Calculated properties

| crystal | symmetry | system | expt. | functional | remark | theoretical bandgap [eV] |
|---|---|---|---|---|---|---|
| ZrAsBr | - | free-standing 2D crystal, uniaxially strained in-plane by -1.2%, normal to a shortest lattice vector | - | PBE0@PBE | - | 2.87 |
| InScN2 | P3m1 | - | - | GW (G0W0@PBE) | - | 2.12 |
| SrCaHfTiO6 | F-43m | on the lattice of SrCaHfZrO6 | - | PBEsol | - | 2.28 |
| SnSSe | P3m1, no. 156 | P3m1 ordering, 20% unlike pairs | SnSSe (alloy, P-3m1): band gap = 1.59 eV (nanostructure, diffuse reflectance) | r²SCAN+D3(BJ) | - | 0.80 |
| BPO4 | I222, no. 23 | uniaxial strain ∥ [100]: +3%, transverse dimensions constant | - | HSE06@PBE | - | 7.58 |
| Co4SiGe3 | R3, no. 146 | +2% biaxial strain parallel to (0001), zero out-of-plane strain | - | PBEsol | - | 0.00 |
| Al4P3As | Amm2, no. 38 | [010] axis strained uniaxially by -1.2% | - | PBEsol | - | 1.17 |
| ZnSe | F-43m, no. 216 | in the ZnS lattice | unstrained ZnSe (zincblende, F-43m): band gap = 2.82 eV (direct) | PW91 | - | 1.79 |
| Hg4SSe3 | P3m1, no. 156 | +2.4% biaxial strain parallel to (0001), zero out-of-plane strain | - | AM05 | - | 0.00 |
| Re2S3Se | P-6m2, no. 187 | - | - | vdW-DF-cx | - | 0.00 |
| RbO4Cl | F-43m, no. 216 | - | - | PBEsol+D3(BJ) | - | 5.20 |
| Br2Cl3F3 | Cm, no. 8 | - | - | LDA | doubtful: it relaxed to a cell whose proportions differ from the given one's by over 8% | 1.29 |
| In2AlGaO6 | Cm, no. 8 | -3% (100) biaxial strain | - | HSE06@PBE | - | 3.97 |
| InGa3Al2N6 | P-4m2 | -2.25% biaxial strain in the (110) plane | - | HSE06@PBE | - | 2.57 |
| In4AlP2As3 | R3m, no. 160 | - | - | PBE | doubtful: the gap is so narrow that the bands may be crossed or inverted | 0.05 |
| SrF2 | Pnma, no. 62 | - | - | revPBE+D3(BJ) | - | 7.21 |
| BiSbSe3 | - | sheet, +1.2% biaxial strain in its plane | - | PBEsol | - | 0.49 |
| Ti3V2CN4 | R3m, no. 160 | at 6 GPa | - | PBEsol | - | 0.00 |
| GaP | Pa-3, no. 205 | - | GaP (zincblende, F-43m): band gap = 2.25 eV (300 K) | HSE06@PBE | - | 0.77 |
| NaBiO3 | R-3c, no. 167 | - | NaBiO3 (R-3): optical gap = 2.6 eV (at an unstated temperature) | LAK | - | 0.74 |
| CO2 | C2221 | - | - | PBE | - | 6.84 |
| Ge4STe3 | Pm, no. 6 | [001] axis strained uniaxially by +2% | - | r²SCAN | doubtful: the k-points may have missed a band edge, or a crossing of bands | 0.32 |
| LaGaIn2O6 | R3, no. 146 | - | - | HSE06 | - | 3.32 |
| Sb2SeTe2 | C2/m, no. 12 | - | Sb2SeTe2 (alloy, R-3m): band gap = 0.42 eV (98 K, FTIR) | r²SCAN | doubtful: the gap is so narrow that the bands may be crossed or inverted | 0.13 |
| TiO2 | Pnma, no. 62 | - | TiO2 (phase not stated): band gap = 3.03 eV (0 K, direct) | B3LYP | - | 5.05 |
| In6PAs4Sb | Pm, no. 6 | -2% (001) biaxial strain | - | r²SCAN | - | 0.00 |
| GeS | - | sheet | - | WC | - | 1.30 |
| zircon-type ScPO4 | I4_1/amd, no. 141 | +0.5% (001) biaxial strain | unstrained ScPO4 (I41/amd): band gap = 7.2 eV | PBEsol | - | 4.66 |
| Mg3HgZn2O6 | P3m1, no. 156 | - | - | HSE03 | - | 1.06 |
| AuInCl4 | C2/m, no. 12 | - | - | PBE+D3(BJ) | - | 0.90 |
| AlSc4N5 | R-3m, no. 166 | - | - | HSE06 | - | 1.18 |
| Mg2ZrGeO6 | R3, no. 146 | - | - | HSE06 | - | 5.51 |